DFT results

Compound & Space group & Method & Result & measured \\
\hline
orthorhombic Ba$_2$Zn$_2$In & Cmmm & r2SCAN & smallest zinc–zinc separation d$_{min}$ 2.54 Å; first-neighbor distance r(Ba–Zn) 3.51 Å; first-neighbor distance r(Zn–In) 3.53 Å & - \\
orthorhombic BaMg$_{10}$Au$_2$ & Fmmm & r2SCAN & ρ × λ (worst axis) 22.5 ×10⁻¹⁶ Ω m² & - \\
monoclinic Sr$_2$Ti$_6$O$_{11}$N$_2$ & Cm & HSE06 & computed lowest direct bandgap 3.57 eV; computed E$_g$^SOC 3.11 eV & - \\
orthorhombic Ca$_2$AgGa$_5$ & Cmcm & r2SCAN & hyperbolic spectral bandwidth Δ(ħω) 0.00 eV; average interband ε₂ between 800 and 2500 nm 41 & - \\
monoclinic FeV$_2$O$_6$ & C2/c & r2SCAN+U & valence-band separation E$_{v1}$ − E$_{v2}$ within the VBM spin channel 0.00 eV & - \\
RbNa2InBr4 & P2/m & r2SCAN+rVV10 & average QTAIM charge of Rb 0.83 e; average QTAIM charge of Na 0.88 e; average QTAIM charge of In 0.70 e; average QTAIM charge of Br -0.82 e & - \\
monoclinic Ca$_2$N$_2$Cl & C2/c & HSE06 & computed E$_{gap}$ 0.00 eV & - \\
monoclinic PdAl$_2$Cl$_8$ & P2$_1$/c & r2SCAN+rVV10 & atomic volume 26.7 Å^3/atom & volume = 28.45 Å³/atom (diffraction) \\